DFT results

DFT-PBEsol run on FeCoNi2 [P4/mmm], -1% biaxial strain in the (001) plane finished: density of states within about 0.2 eV of the Fermi level = 0.738 states/eV per atom, mean Fermi velocity = 3.344 10⁵ m/s, spin polarisation near the Fermi level = -48.21 %, largest spin moment on one atom = 2.692 μB, energy relative to the unstrained cell = 2.115 meV/atom, mean in-plane stress, positive in tension = -3.636 GPa
hybrid DFT (HSE06) run on cubic Mn3ZnC [Pm-3m], +2.4% biaxial strain in (110), no Poisson relaxation finished: density of states within about 0.2 eV of the Fermi level = 0.175 states/eV per atom, spin polarisation near the Fermi level = 19.33 %, largest spin moment on one atom = 3.761 μB, mean in-plane stress, positive in tension = 5.832 GPa; vs lab value: unstrained Mn3ZnC (Pm-3m): ordered moment 1.3 μB (powder, for Mn, 295 K, neutron diffraction)
DFT (r2SCAN) run on tetragonal TaHf2W3 [P4/mmm] finished: density of states within about 0.2 eV of the Fermi level = 1.243 states/eV per atom
DFT (LDA) run on tetragonal NaHgSb [P4/nmm] finished: density of states within about 0.2 eV of the Fermi level = 0.269 states/eV per atom
BEEF-vdW run on orthorhombic Zr2V2C3Si [Imm2] finished: density of states within about 0.2 eV of the Fermi level = 0.469 states/eV per atom
rev-vdW-DF2 run on orthorhombic LaYCo2Ge2Si4 [Amm2] finished: density of states within about 0.2 eV of the Fermi level = 0.330 states/eV per atom
hybrid DFT (HSE06) run on CaCo2Si2 [I4/mmm], +3% uniaxial strain along [110] finished: density of states within about 0.2 eV of the Fermi level = 0.224 states/eV per atom, energy relative to the unstrained cell = 10.27 meV/atom, uniaxial stress, positive in tension = 7.330 GPa
r2SCAN+SOC run on InGaAsSb [P4mm] finished: density of states within about 0.2 eV of the Fermi level = 0.341 states/eV per atom, mean Fermi velocity = 8.368 10⁵ m/s
hybrid DFT (HSE06) run on orthorhombic TiNb2Mo3 [Cmm2] finished: density of states within about 0.2 eV of the Fermi level = 0.779 states/eV per atom, shear modulus (Hill average) = 57.64 GPa, Young's modulus (Hill average) = 158.3 GPa, Poisson's ratio (Hill average) = 0.373, longitudinal speed of sound in a polycrystal = 5.669 km/s, transverse speed of sound in a polycrystal = 2.553 km/s
LAK run on cubic iron monosilicide (FeSi) [Pm-3m], ε_biax = -2% in the (111) plane finished: density of states within about 0.2 eV of the Fermi level = 0.202 states/eV per atom, mean Fermi velocity = 1.446 10⁵ m/s, energy relative to the unstrained cell = 12.20 meV/atom, mean in-plane stress, positive in tension = -9.894 GPa
hybrid DFT (HSE06) run on tetragonal ScTiNbAu [P4mm] finished: density of states within about 0.2 eV of the Fermi level = 0.906 states/eV per atom
DFT-PBEsol run on cubic Nb3Rh [Pm-3n] finished: density of states within about 0.2 eV of the Fermi level = 0.774 states/eV per atom, shear modulus (Hill average) = 92.67 GPa, Young's modulus (Hill average) = 243.7 GPa, elastic constant C11 = 411.6 GPa, elastic constant C12 = 123.6 GPa, elastic constant C44 = 68.49 GPa
DFT (r2SCAN) run on hexagonal CaRu2Ga3 [P6/mmm] (remark: doubtful: the average over energy may be far from the value at the Fermi level itself, and can even change the other way) finished: density of states within about 0.2 eV of the Fermi level = 0.757 states/eV per atom
LDA (VWN) run on monoclinic Ag5Sn [C2] finished: density of states within about 0.2 eV of the Fermi level = 0.283 states/eV per atom
DFT (r2SCAN) run on orthorhombic MoCu [Amm2] finished: density of states within about 0.2 eV of the Fermi level = 0.583 states/eV per atom
AM05 run on LaAg2Ga2 [I4/mmm] finished: density of states within about 0.2 eV of the Fermi level = 0.565 states/eV per atom